Computed values

Task: estimate the SCAN result for Al4CdP4Te [R3m] (same cell size and shape as CdAl4P4Se).
Answer: calculated Eg^dir 1.327 eV

Task: estimate the DSH result for S [Cmcm].
Answer: calculated Eg^dir 2.351 eV and median of the optical transition energies 4.661 eV

Task: estimate the PBE0 result for Ti4Pb2O9F2 [C2/m] (ε_biax = +2% in the (010) plane, all other strains zero).
Answer: calculated Eg^dir 4.719 eV

Q: What does HSE06 give for UBa2P2O10 [C2/m] (ε_biax = +2.25% in the (100) plane, all other strains zero)?
A: The calculated Eg^dir is 4.319 eV, the energy difference ΔE with respect to the unstrained lattice is 4.784 meV per atom and the average in-plane normal stress (+ tensile, − compressive) is 2.000 GPa.

Q: What does HSE06 give for Hf4Ni4TlInSb2 [I-4] (on the lattice of Hf4Pt4TlInSb2)?
A: The calculated Eg^dir is 0.321 eV.

Task: estimate the HSE06 result for Ga5C3N [P6_3mc].
Answer: calculated Eg^dir 1.313 eV

Task: estimate the optB88-vdW result for Zr2SOH2Br2 [Pm] (under +2.4% shear between [100] and [010]).
Answer: calculated Eg^dir 2.527 eV

Task: estimate the HSE06 result for MoCa2SeO8 [I-4] (under +3.6% shear between [110] and [001]).
Answer: calculated Eg^dir 5.554 eV, energy difference ΔE with respect to the unstrained lattice 1.637 meV per atom and shear stress τ 1.286 GPa

Task: estimate the LDA result for Mo2WSe6 [P-6m2] (-3% (0001) biaxial strain).
Answer: calculated Eg^dir 1.645 eV

In experiments on LaAlO3 (R-3c), the band gap is 5.6 eV (single crystal, optical measurement).
Q: What does LAK give for rhombohedral LaAlO3 [R-3c]?
A: The calculated Eg^dir is 4.768 eV.

Q: What does HSE03 give for Al2TeO6 [P-31m] (-1.5% biaxial strain in the (11-20) plane)?
A: The calculated Eg^dir is 3.712 eV.

Task: estimate the PBEsol+D3(BJ) result for BiGaZn2O6 [R3] (remark: doubtful: the gap is so narrow that the bands may be crossed or inverted).
Answer: calculated Eg^dir 0.111 eV

Q: What does HSE06 give for Zr3GeO8 [I-42m] (at 1.5 GPa)?
A: The calculated Eg^dir is 6.004 eV and the directionally averaged hole effective mass (harmonic mean) is 1.895 mₑ.

Q: What does HSE06 give for Hf3Pb2CaO9 [Cmmm]?
A: The calculated Eg^dir is 4.295 eV.

Experiment gives unstrained WO3 (P21/c) a smallest direct gap of 3.5 eV (direct optical gap, photoelectrochemical).
Q: What does optB86b-vdW give for WO3 [P4/nmm] (under +0.75% shear between [001] and [100])?
A: The calculated Eg^dir is 0.589 eV.

In experiments on Ga0.2In0.8Sb (alloy, F-43m), the band gap is 0.23 eV (polycrystal, 300 K, electrical and optical).
Q: What does HISS give for GaIn4Sb5 [I-4]?
A: The calculated Eg^dir is 0.786 eV and the directionally averaged hole effective mass (harmonic mean) is 0.088 mₑ.